According to HSE, Nb2La2PbO9 (space group I4/mmm, tetragonal) has a mass density of 6.915 g/cm3, an average nearest-neighbour interatomic distance of 2.110 angstrom, a lattice parameter a of 3.949 angstrom, a c-axis length of 25.10 angstrom and an average distance from the Pb site to its 12 nearest neighbors of 2.793 angstrom.

According to GGA-PBEsol, NbS (space group P4/nmm) (remark: doubtful) has an average band velocity magnitude at EF of 4.642 10⁵ m/s.

When PdTe (P63/mmc) is measured, the volume is 21.17 Å³/atom (diffraction). At the r²SCAN level, PdTe (space group Fm-3m, cubic) shows a volume per atom of 22 A^3/atom.

According to GGA-PBEsol, Zr6Sc2SO (space group Fm-3m, cubic) has a ΔHf of -0.9 eV/atom.

At the GGA-PBEsol level, Al2Fe3Si (space group P-3m1, trigonal) ((0001)-plane biaxial strain: -1%) shows a magnetic moment per atom of 0.1 μB/atom.

At the GGA-PBEsol level, AlLu4SiNO8 (space group P21/c, monoclinic) shows a ΔHf of -3.2 eV/atom.

According to r2SCAN+D3(BJ), C3H5NS2 (space group P-1, triclinic) has an electron effective mass m* of 3.29 m_0.

At the HSE level, IrCo2RuSi4 (space group Pmmm) shows a calculated band-gap energy of 0.0 eV.

According to SG4, SnAuBa (space group Pmmm, orthorhombic) has a ΔHf of -0.7 eV/atom.

According to GGA-PBEsol, CrMo2NbN4 (space group P3m1, trigonal) has a density of states within about 0.2 eV of the Fermi energy of 0.529 states/eV per atom.

At the MACE-MPA-0 (machine-learned potential) level, TaPb2O4 (space group I4/mmm, tetragonal) (remark: doubtful: the cell is unstable against strain in DFT) shows an elastic tensor component C11 of 225.2 GPa, an elastic tensor component C12 of 73.06 GPa, an elastic tensor component C13 of 74.54 GPa, an elastic tensor component C33 of 143.0 GPa and an elastic tensor component C44 of -20.74 GPa.

According to PBE+U, Fe2Eu3C6 (space group P63/m, hexagonal) has a highest spin moment of any atom of 6.690 μ_B.